DFT results

compound	space group	case	theory	remark	result	experimental value
MgBrAt	No. 12	free-standing 2D crystal, 1 layer	r2SCAN+D4+SOC	-	me* 0.29 m_e	-
CaTlTeI	-	Se replacing I (Se(I)) in a sheet, 1 in 9	HISS	doubtful	CBM depth below vacuum 5.5 eV	-
MnFe4	No. 166	(0001)-oriented surface, 8.0 Å film	PBEsol+DMFT	-	max. long-lived d moment (PM state) 2.481 μ_B; max. instantaneous d moment 2.930 μ_B	-
rhombohedral BFO	-	-	r²SCAN	-	max. atomic spin moment ms 3.881 μ_B	ordered moment = 3.9 μB (for Fe, give or take 0.2, including the spin that spreads onto neighbouring oxygen, at 5 K, by inelastic neutron scattering, on a single crystal)